Computed values

We ran PBE on CuPt-ordered GaAlAs2 (-3% [1-100] uniaxial strain) (remark: without LO-TO splitting) and found that its ω_max(Γ) is 356 1/cm. We ran revTPSS on Ti4InAl3 (space group Cmmm) and found that its D(E) averaged from about 0.2 eV below to about 0.2 eV above EF is 0.873 states/eV per atom. We ran PBE+D3(BJ) on Sb2STe2 (space group C2/m) (+1.5% [010]/[100] shear strain) and found that its average nearest-neighbor distance ⟨dNN⟩ is 2.818 angstrom, its d_min(Sb–first shell) is 2.641 angstrom and its longest Sb bond length in the first coordination shell is 3.160 angstrom. When YAlO3 (yttrium monoaluminate) (space group R-3) (biaxially strained by +0.5% in the (0001) plane) is calculated with HSE06@PBE, the calculated E_gap is 6.57 eV. We ran HSEsol on a sheet of ZrSe2 and found that its calculated E_gap is 1.02 eV. When InAg7O4 (space group P2/m) is calculated with PBEsol (remark: doubtful: the gap is so narrow that the bands may be inverted), the hole eff. mass (directional harmonic avg.) is 0.637 m₀. When CdSe2O5 (space group C2/c) is calculated with PBE+D3(BJ) (remark: doubtful), the hole eff. mass (directional harmonic avg.) is 1.699 m₀. We ran PBEsol+SOC on Al4PAs3 (space group Amm2) (same cell size and shape as Ga4PAs3) and found that its hole eff. mass (directional harmonic avg.) is 0.234 m₀. When Hf2NP (space group R-3m) is calculated with PET-OMat-S (machine-learned potential) (remark: without LO-TO splitting), the ω_max(Γ) is 465 1/cm. We ran PBE+U on Mn2VPO7 (space group Cm) and found that its volume per atom is 12.6 Å³ per atom. We ran LDA on CaSnO3 (calcium metastannate) (space group R3m) (P = 8 GPa) and found that its volumetric strain is -4.707 %. When TiS2 (space group P-3m1) (-1.5% biaxial strain in the (0001) plane) is calculated with GFN1-xTB (tight binding) (remark: doubtful: it relaxed to a cell whose proportions differ from the given one's by over 8%), the D(E) averaged from about 0.2 eV below to about 0.2 eV above EF is 0.310 states/eV per atom, the Fermi-surface average of vF is 1.039 10⁵ m/s, the strain energy Es is 2.848 meV/atom and the ⟨σ∥⟩ (tension positive) is -1.983 GPa. We ran PBE on ZrTaSiGe (space group Pmmm) (P = 12 GPa) and found that its volume per atom is 16.3 Å³ per atom. We ran PET-OMAD-S (machine-learned potential) on Ti4InAlC2 (space group P-6m2) and found that its ΔEf is -0.76 eV atom⁻¹. We ran PET-OMat-S (machine-learned potential) on Ti4GeSi7 (space group C2) (+2.4% [001] uniaxial strain) and found that its volume per atom is 14.6 Å³ per atom. We ran GLLB-SC on Ge4SSe3 (space group Pm) (biaxially strained by +2% in the (001) plane) and found that its hole eff. mass (directional harmonic avg.) is 0.636 m₀. We ran PBE on RuCu4Al10 (space group R-3m) (biaxially strained by +0.8% in the (0001) plane) and found that its D(E) averaged from about 0.4 eV below to about 0.4 eV above EF is 0.339 states/eV per atom. We ran PBEsol on Sc2InGaO6 (space group R3) (+1.5% biaxial strain in the (0001) plane) (remark: doubtful) and found that its hole eff. mass (directional harmonic avg.) is 2.394 m₀. We ran HSE06@PBE on Zn2SeTe (space group R3m) (+1.5% biaxial strain in the (0001) plane, other dimensions held) and found that its calculated E_gap is 1.36 eV. Experimentally, unstrained ZnSe0.5Te0.5 (alloy, F-43m) has a band gap of 2.3 eV. We ran PET-OMat-S+D3(BJ) (machine-learned potential) on La2LuAl3O9 (space group Cmmm) (P = 3 GPa) and found that its volume per atom is 10.3 Å³ per atom. When Zr2S3Te (space group P3m1) (-1.5% biaxial strain in the (0001) plane) is calculated with PBE+D3(BJ), the εzz (z normal to the (0001) plane) is 0.741 %. We ran MACE-MPA-0 (machine-learned potential) on ZnGeSi2N4 (space group I-4) and found that its stiffness matrix element C11 is 262.7 GPa, its stiffness matrix element C12 is 125.7 GPa, its stiffness matrix element C13 is 133.8 GPa, its stiffness matrix element C33 is 178.1 GPa and its stiffness matrix element C44 is -66.58 GPa. We ran LDA on WMoS2Se2 (space group P-6m2) and found that its calculated smallest direct gap is 1.168 eV. In experiments on WMoS2Se2 (alloy, P63/mmc), the optical gap is 1.74 eV (nanostructure, UV-Vis absorbance). When C (carbon) (space group R-3m) (-1% [11-20] uniaxial strain) is calculated with GFN1-xTB (tight binding) (remark: without LO-TO splitting), the ω_max(Γ) is 1542 1/cm. Experimentally, unstrained C (diamond, Fd-3m) has a highest zone-centre phonon of 1332 cm⁻¹ (single crystal, Raman).